| compound | space group | case | theory | remark | result | measured |
|---|---|---|---|---|---|---|
| wurtzite GaAs | P63mc | +3.6% shear strain between [0001] and [1-100] | TPSSh | - | theoretical band gap 1.1 eV | unstrained GaAs (phase not stated): band gap 1.4 eV (n+ layer, rounded value) |
| Ru₂VO₆ | Cmmm | - | rMS-RPBEl | - | theoretical band gap 0.0 eV | - |
| LiBa₄TaNb₂O₁₂ | I4/mmm | - | r2SCAN | - | volume 14 Å³ per atom | - |
| Cs₂NiTeO₆ | P-3m1 | constrained to the Cs₂PdTeO₆ lattice | HSE06 | - | theoretical band gap 2.7 eV | - |
| CdBe4S2Se3 | Imm2 | - | HSE06 | - | volume 18 Å³ per atom | - |
| Nb₄Fe₅Ge | P4/mmm | - | TPSS | - | net moment 0.4 μB per atom | - |
| Co₂PtCu | Pmmm | - | r2SCAN | - | lowest optical phonon at the zone centre (negative if imaginary) 39.42 cm⁻¹ | - |
| Pb₂SnSTe₂ | I4/mmm | - | SevenNet-0 (machine-learned potential) | - | lowest optical phonon at the zone centre (negative if imaginary) -104.4 cm⁻¹ | - |
| Eu₃SnZnTe₅ | R3m | -1.5% equibiaxial strain in (0001) | r2SCAN | - | largest spin moment on one atom 6.929 μB; energy relative to the unstrained cell 2.914 meV/atom; mean in-plane stress, positive in tension -0.959 GPa | - |
| ordered In₀.₂₅Ga₀.₇₅P₀.₅Sb₀.₅ | Cmm2 | P1 ordering | HSE06 | - | theoretical band gap 0.6 eV | - |
| C₂H₈N₄O₃ | P2₁/c | at 2 GPa | optB86b-vdW | - | theoretical smallest direct gap 5.275 eV | - |
| Mn3Pt7 | C2/m | - | PBEsol | - | net moment 1.2 μB per atom | - |
| Mo₃Pd₂ | I4/mmm | - | PET-OMAD-S (machine-learned potential) | without LO-TO splitting | top optical phonon 245 cm⁻¹ | - |
| NaAgTa2N4 | P1 | at 4 GPa | r2SCAN | - | lattice constant a 5.760 Å; lattice constant b 5.767 Å; lattice constant c 11.39 Å; density 7.802 g/cm³; mean distance to the nearest neighbour 2.034 Å; shortest distance from Na to its first shell of neighbours 2.331 Å | - |
| SiSeS | P-4m2 | on the lattice of GeSeS | r2SCAN+D3(BJ) | - | elastic constant C33 21.33 GPa; Poisson's ratio (Hill average) 0.195 | - |
| TaW₂Al | Fm-3m | constrained to the TaW₂Cu lattice | PBEsol+SOC | - | density of states within about 0.2 eV of the Fermi level 0.861 states/eV per atom | - |
| Ba₃SSe₂ | P-3m1 | - | PBEsol | - | energy of formation -2.1 eV per atom | - |
| BaGa₂GeO₆ | R-3 | 33% unlike-species pairs, R-3 ordering | r2SCAN | - | theoretical band gap 1.3 eV | - |
| Na2TcFCl5 | I4mm | - | WC | doubtful: it includes the strain energy of another functional's geometry | energy of formation -1.4 eV per atom | - |
| Ni₉AuSi₂ | P4/mmm | - | r2SCAN | - | volume 11 Å³ per atom | - |
| V₂RhPt | P4/mmm | - | HSE06 | - | density of states within about 0.2 eV of the Fermi level 0.654 states/eV per atom; mean Fermi velocity 5.364 10⁵ m/s | - |
| Mo₄TiSSe₉ | P3m1 | - | rVV10 | - | lowest optical phonon at the zone centre (negative if imaginary) 14.41 cm⁻¹ | - |
| famatinite-type Cu₃SbSe₄ | - | +1% strain applied along the [001] axis | PET-OMat-S (machine-learned potential) | - | volume 23 Å³ per atom | unstrained Cu3SbSe4 (I-42m): volume 22.59 Å³/atom (diffraction) |
| ordered In₀.₂₅Al₀.₅Ga₀.₂₅As₀.₅Sb₀.₅ | Cm | - | PET-MAD-S 1.6 (machine-learned potential) | - | energy of formation -0.3 eV per atom | - |
| C2H3AuClN | P21/m | at 2 GPa | G0W0+BSE | - | binding energy of the lowest direct exciton 0.859 eV; energy of the lowest bright exciton 4.382 eV; refractive index at 589 nm with excitons 2.011 | - |
| BaSrNH | Cm | +2% biaxial strain in the (010) plane, other dimensions held | HSE06@PBE | - | theoretical band gap 2.8 eV | - |
| Cd5Zn2Se7 | R3m | +0.5% biaxial strain in the (0001) plane | PBEsol | - | hole mass (harmonic mean over directions) 0.170 m_e; energy relative to the unstrained cell 0.250 meV/atom; mean in-plane stress, positive in tension 0.446 GPa | - |
| A15 Nb₃Si | - | -2.25% equibiaxial strain in (001) | PBEsol | - | density of states within about 0.2 eV of the Fermi level 1.152 states/eV per atom; mean in-plane stress, positive in tension -9.070 GPa | - |
| La₂S₂Te | I4/mmm | - | HSE06 | - | theoretical band gap 1.8 eV | - |
| PdCu₅P | P4/mmm | - | PET-OMat-S (machine-learned potential) | - | energy of formation -0.1 eV per atom | - |
| RhCu₅ | C2/m | - | LDA (VWN) | - | theoretical band gap 0.0 eV | - |
| NiSi₂P₃ | Cc | - | r2SCAN+rVV10 | doubtful: it includes the strain energy of another functional's geometry | energy of formation -0.3 eV per atom | - |